{"formula": "MnIrSn", "sg": "F-43m", "xc": "r2SCAN", "formation energy [eV/atom]": -0.33}
{"formula": "BaMnO3", "sg": "P63mc", "xc": "optB88-vdW", "formation energy [eV/atom]": -2.61}
{"formula": "zincblende gallium monophosphide", "xc": "r²SCAN, at 300 K with vibrations", "volume [Å³/atom]": 20.4, "observed": "volume = 20.24 Å³/atom (diffraction)"}
{"formula": "orthorhombic copper metagermanate", "sg": "Pmma, No. 51", "case": "geometry from r2SCAN+U with rVV10 dispersion", "xc": "r²SCAN+U+rVV10 with independent particles and G0W0's gap", "electronic permittivity": 3.59, "observed": "electronic permittivity = 3.5 (along x)"}
{"formula": "ScCo2", "sg": "Fd-3m", "xc": "r2SCAN", "volume [Å³/atom]": 13.7, "observed": "volume = 13.63 Å³/atom (diffraction)"}
{"formula": "orthorhombic Ba3Gd2P4S16", "sg": "Pbcn, No. 60", "xc": "HSE06+D3", "spin moment of Gd [μB]": 6.99}
{"formula": "cubic cesium sodium iron chloride", "xc": "AM05", "lattice constant a [Å]": 10.431, "observed": "a = 10.278 Å (30 K, neutron powder diffraction)"}
{"formula": "monoclinic Pb7Bi4Se13", "sg": "C2/m, No. 12", "xc": "LAK", "lattice constant a [Å]": 14.647, "lattice constant b [Å]": 4.358, "lattice constant c [Å]": 24.593, "cell angle β [degrees]": 96.94, "observed": "a = 13.991, b = 4.262, c = 23.432 Å (300 K, on the paper's own axes)"}